Calculated properties

Task: estimate the evGW0@r2SCAN result for ordered Mg0.25Zn0.75Se (P-43m, #215).
Answer: calculated minimum direct band gap 3.199 eV

Task: estimate the r2SCAN+D3(BJ)-ATM result for C2SiV (P3m1, #156).
Answer: DOS within ~0.4 eV of EF 0.354 states/eV per atom

Q: What does DFT-HSE06 give for Al3MoRu4 (P4/mmm, #123)?
A: The formation energy is -0.8 eV atom⁻¹.

Q: What does r2SCAN+D3(BJ) give for Cl4KOOs (C2/m, #12) (remark: doubtful: the k-mesh, or the interpolation on it, may be too coarse)?
A: The magnetic moment per atom is 0.1 μB per atom.

Task: estimate the DFT-r2SCAN result for brownmillerite-type In2O5Sr2 (+0.8% biaxial strain in the (100) plane).
Answer: calculated minimum direct band gap 1.473 eV

Q: What does DFT (LDA) give for CoCuAuNi2 (P4mm) (+1.6% biaxial strain in the (001) plane, other dimensions held)?
A: The magnetic moment per atom is 0.5 μB per atom.

When unstrained HgTe (F-43m) is measured, the volume is 33.70 Å³/atom (diffraction).
Task: estimate the DFT-r2SCAN result for cinnabar-type mercury telluride (-3.6% uniaxial strain along [0001]).
Answer: average volume per atom 32 Å3/atom

Task: estimate the PET-MAD-S 1.6 (machine-learned potential) result for IrSb (Fm-3m, #225).
Answer: formation energy 0.2 eV atom⁻¹

Q: What does r2SCAN+D3(BJ) give for S4Se4TiZr3 (P3m1, #156)?
A: The average volume per atom is 23 Å3/atom.

Q: What does SevenNet-l3i5 (machine-learned potential) give for Ga2Al2NAs3 (P-4m2)?
A: The formation energy is -0.3 eV atom⁻¹.

Q: What does AM05 give for BaPb3S4 (Cmmm) (remark: without LO-TO splitting)?
A: The highest phonon wavenumber at q = 0 (without LO–TO splitting) is 245 1/cm.

Task: estimate the DFT-r2SCAN result for Ga2InN6Sc3 (Amm2, #38).
Answer: average volume per atom 13 Å3/atom

Task: estimate the DFT-HSE06 result for ordered TiGa0.5Al1.5 (R-3m, #166) (remark: without LO-TO splitting).
Answer: highest phonon wavenumber at q = 0 (without LO–TO splitting) 549 1/cm

Q: What does SOGGA give for IrNi2PtTi2Tl2 (P-4m2, #115)?
A: The DOS within ~0.2 eV of EF is 0.896 states/eV per atom.

Q: What does BEEF-vdW give for In5Al2P5As2 (Imm2)?
A: The calculated minimum direct band gap is 0.789 eV.

Task: estimate the DSH result for phosphorus trioxide (R3m, #160).
Answer: calculated band gap 7.4 eV